{"formula": "BeAlO(BO3)", "sg": "P21", "xc": "HSE06", "volume [Å³ per atom]": 9.5}
{"formula": "SrLaO2I", "sg": "Cmcm", "xc": "r²SCAN+rVV10", "energy of formation [eV per atom]": -3.11}
{"formula": "Tl2HgF8", "sg": "Cm", "xc": "PBEsol", "volume [Å³ per atom]": 12.9}
{"formula": "PdAu2Zn2", "sg": "I4/mmm", "case": "spin polarization neglected", "xc": "r2SCAN", "density [g/cm³]": 13.67, "cohesive energy [eV/atom]": 3.12, "states at Fermi level [per eV per atom]": 0.25}
{"formula": "Bi2O2Se", "sg": "I4/mmm", "xc": "HSE06", "computed band gap [eV]": 1.13}
{"formula": "MgMn4CoNi4", "sg": "R-3m", "xc": "r2SCAN", "net moment [μB per atom]": 1.90}
{"formula": "Li6O(O2)2", "sg": "P31m", "xc": "HSE06", "computed band gap [eV]": 4.53}
{"formula": "MgCd(N3)4", "sg": "I-4", "xc": "DD-r²SCANH with spin-orbit coupling", "excess of the least direct gap over the band gap by DD-r2SCANH [eV]": 0.02}
{"formula": "NaYPb", "sg": "F-43m", "xc": "r²SCANh", "volume [Å³ per atom]": 32.3}
{"formula": "Li2Ni3O6", "sg": "C2/m", "case": "double counting: following, kelvin: 600", "xc": "PBEsol+DMFT at 600 K, paramagnetic", "paramagnet's gap by DMFT [eV]": 0.3, "paramagnet's largest lasting local moment along one axis by DMFT [μB]": 1.6, "largest instantaneous local moment along one axis by DMFT [μB]": 1.73}
{"formula": "CoB2O4", "sg": "C2/c", "xc": "r2SCAN", "net moment [μB per atom]": 0.00}
{"formula": "USbSe", "sg": "P4/nmm", "xc": "PBE", "net moment [μB per atom]": 0.92, "expt.": "saturation moment per atom = 0.56 μB (5 K, spontaneous moment from easy-axis magnetisation)"}
{"formula": "K3P7S19", "sg": "P21", "xc": "HSE06", "computed least direct gap [eV]": 3.05}
{"formula": "Na2LiPb", "sg": "P63/mmc", "xc": "r2SCAN", "density [g/cm³]": 3.88, "cohesive energy [eV/atom]": 1.86, "states at Fermi level [per eV per atom]": 0.79}
{"formula": "NbHSe2", "sg": "P63/mmc", "xc": "vdW-DF-cx", "net moment [μB per atom]": 0.00}
{"formula": "chalcopyrite AgInTe2", "xc": "r²SCAN with spin-orbit coupling", "spin splitting at the conduction edge in r2SCAN [meV]": 0.000, "Rashba coefficient of the conduction edge in r2SCAN [eV Å]": 0.02, "valley splitting of the valence edge in r2SCAN [meV]": 0.000}